Within HSE06, InGaAl5Sb7 (R3m) is found to have a theoretical minimum direct band gap of 0.995 eV, a polycrystalline shear modulus in the Voigt-Reuss-Hill approximation of 31.57 GPa, a polycrystalline Young's modulus (Hill) of 79.22 GPa, an elastic stiffness coefficient c11 of 101.0 GPa, an elastic stiffness coefficient c12 of 32.79 GPa and an elastic stiffness coefficient c13 of 27.31 GPa.

In7Te10 (R32) (+1.5% biaxial strain in the (0001) plane) was studied in HSE06, where its theoretical minimum direct band gap equals 1.743 eV.

Within rVV10, ZrHfS4 (P-3m1, #164) is found to have a theoretical minimum direct band gap of 1.410 eV.

Bi2NaS3F (P21/m, #11) was studied in rev-vdW-DF2, where its theoretical minimum direct band gap equals 1.779 eV.

Within HSEsol, ZrAl2BaO6 (P4/mmm, #123) is found to have a theoretical minimum direct band gap of 3.526 eV.

Al3Ga5Se7S (P3m1, #156) (under an applied pressure of 1 GPa) was studied in DSH, where its theoretical minimum direct band gap equals 2.200 eV.

Within PBEsol+D3, thiourea phase I (CH4N2S) is found to have a theoretical minimum direct band gap of 3.343 eV.

high tridymite (SiO2) was studied in GLLB-SC, where its theoretical minimum direct band gap equals 10.18 eV. Experimentally, SiO2 (P42/mnm) has an optical gap of 8.75 eV (single crystal, 290 K, optical absorption threshold).

Within HSE06, In2GaN3 (Imm2, #44) is found to have a theoretical minimum direct band gap of 1.042 eV and a median energy of optical transitions of 6.450 eV.

C12H4F4Cl2O2 (P-1, #2) (under an applied pressure of 3 GPa) was studied in rVV10, where its theoretical minimum direct band gap equals 1.072 eV.

Within TASK, SbAlAs2 (P3m1, #156) is found to have a theoretical minimum direct band gap of 0.575 eV.

C6H11AuCl2S3 (P212121, #19) was studied in HSE06+D3, where its theoretical minimum direct band gap equals 4.716 eV and its orientationally averaged effective hole mass (harmonic average) equals 4.886 m₀.